Simulation summary

crystal	symmetry	system	method	result	experiment
BaAgSeF	P4/nmm	+2% uniaxial deformation along [100]	M06-SX	theoretical minimum direct energy gap 2.338 eV	-
Al2B3N5	I-4m2	at 4 GPa	PBEsol	theoretical minimum direct energy gap 3.156 eV	-
Ra₂MgCaSe₄	P2/m	in the Ba₂MgCaSe₄ lattice	mTASK	theoretical minimum direct energy gap 3.602 eV	-
ordered AlP₀.₂₅As₀.₇₅	P-4m2	-	revM06	theoretical minimum direct energy gap 3.340 eV	-
GaB₂N₂P	I-4m2	-	PBEsol	theoretical minimum direct energy gap 0.801 eV	-
SnS₂ (stannic sulfide)	Fd-3m	+3.6% shear, axes [001] and [110]	HLE17	theoretical minimum direct energy gap 1.586 eV	unstrained SnS2 (CdI2 type (C6), P-3m1): smallest direct gap 2.88 eV (direct transition, optical absorption)
zinc-blende magnesium telluride	-	-	DD-RSH-CAM	theoretical minimum direct energy gap 3.620 eV	band gap 3.4 eV (zincblende, direct, low temperature)
ScIn₂AlN₄	Cmmm	-1% uniaxial deformation along [001]	LDA	theoretical minimum direct energy gap 1.260 eV	-
SrHfO₃ (strontium hafnium oxide)	Cmcm	+1% isotropic strain within the (001) plane	PBEsol	theoretical minimum direct energy gap 4.033 eV	SrHfO3 (Pnma): band gap 6.1 eV (film, spectroscopic ellipsometry)
B₆P₂AsSb₃	P3m1	-	HISS	theoretical minimum direct energy gap 1.589 eV; hole effective mass (harmonic mean over directions) 0.289 m0	-
B3PAsSb	Cm	+1.6% uniaxial strain along [100]	PBEsol	theoretical minimum direct energy gap 0.861 eV	-
CsSnTlCl6	P312	-	r2SCAN	theoretical minimum direct energy gap 1.778 eV	-